DFT results

compound; space group; system; method; remark; calculated minimum vertical band gap [eV]; experiment
Ge3Si5; Amm2; -0.8% uniaxial strain along [010]; DFT-PBEsol; -; 0.454; -
ScAlO3; Pm-3m; -; DFT-HSE06; -; 3.830; -
BaHfO6SrTi; Pmmm, no. 47; -; TPSS; -; 2.488; -
GeSiO4; C2; -1% uniaxial strain along [001]; DFT-PBEsol; -; 4.135; -
CdMgTe2; P3m1, no. 156; -; PBE0@PBE; -; 2.928; -
Zn2Ga3AlO8; R-3m; -1.5% biaxial strain in the (0001) plane; DFT-PBE; -; 3.102; -
BiSbTe3; -; nanosheet, biaxial in-plane strain ε = -1%; PBE0@PBE; -; 1.985; -
GaIn3SSe3; P3m1, no. 156; +2% (0001) biaxial strain; DFT-HSE06; -; 0.767; -
brookite titanium(IV) oxide; -; under uniaxial strain of -3% in the [010] direction; GFN1-xTB (tight binding); -; 2.151; unstrained TiO2 (brookite, Pbca): band gap = 3.0 eV
GeSi; P3m1, no. 156; -; PBEsol0; -; 1.899; -
PbSi4C7; P-6; at 3 GPa; HSE06@PBE; doubtful: the step to a band edge, which was taken from another method's bands, may not hold here; 0.817; -
potassium bismuth disulfide; R-3m, no. 166; -; PW91; -; 1.759; KBiS2 (alloy, Fm-3m): band gap = 1.23 eV (diffuse reflectance)
BaCaO6TiZr; F-43m, no. 216; lattice fixed to that of BaSrZrTiO6; DFT-HSE06; -; 3.871; -
CCd4Cl4; I4/mmm, no. 139; -; WC; -; 0.915; -
CaClF; P6_3/mmc, no. 194; +1% (11-20) biaxial strain; HSE06@PBE; -; 7.130; -
GaLiMg6O8; P4/mmm, no. 123; under uniaxial strain of -2% in the [110] direction; DFT-PBE; -; 2.858; -